Task: estimate the HSE result for Ba3Mg2Cu2As4 [P-3m1] (+1% uniaxial strain along [11-20]).
Answer: mean transverse strain ε_trans -0.172 %

Q: What does GGA-PBEsol give for SnSi4O9 [C2]?
A: The B_0 is 125 GPa.

Task: estimate the GGA-PBEsol result for NiTlSe [C2/m].
Answer: formation energy from the elements -0.2 eV per atom

Q: What does GGA-PBEsol give for Cu3PSe4 [Pmn21]?
A: The average volume per atom is 20 A^3/atom.
In the lab, it shows a volume of 20.39 Å³/atom (diffraction).

Task: estimate the r²SCAN result for Ag3Pd5 [Imm2].
Answer: cell parameter a 2.784 Å, cell parameter along the b axis 18.47 Å, lattice parameter c 4.897 Å, volumetric mass density 11.29 g/cc and mean nearest-neighbour distance 2.784 Å

Task: estimate the GGA-PBEsol result for Sn5Ge3O8 [I4mm].
Answer: harmonic mean of the directional hole effective masses 1.145 m_0 and median ħω of optical transitions 4.213 eV

Q: What does GGA-PBEsol give for IrAg7 [Fm-3m] (at 3 GPa)?
A: The density of electronic states g(E) within roughly 0.2 eV on either side of the Fermi level is 0.416 states/eV per atom.

Task: estimate the r²SCAN result for MnAlSn [P4/nmm] (spins parallel).
Answer: computed electronic band gap 0.0 eV

Task: estimate the GGA-PBEsol result for K2NiF4-type barium orthostannate.
Answer: E_onset (α = 10 μm⁻¹) 4.018 eV, reflectance R at λ = 589 nm 14.30 %, real part of the complex refractive index at 589 nm 2.216, imaginary refractive index (589 nm) 0.000, real part of the complex refractive index at 193 nm 2.320 and imaginary refractive index (193 nm) 1.065

Task: estimate the evGW0@r²SCAN result for Sr3ZnO4 [Amm2] (on the lattice of Ba3ZnO4).
Answer: computed direct band gap 3.168 eV and median ħω of optical transitions 8.686 eV

Q: What does TM give for Ni3Zn [I4/mmm] (remark: doubtful: it includes the strain energy of another functional's geometry)?
A: The formation energy from the elements is -0.1 eV per atom.

Task: estimate the HSE result for Cu2ZnSnS4 (CZTS) [I-4] (-3.6% uniaxial strain along [110]).
Answer: average volume per atom 20 A^3/atom
When unstrained Cu2ZnSnS4 (I-4) is measured, the volume is 20.02 Å³/atom (293 K, diffraction).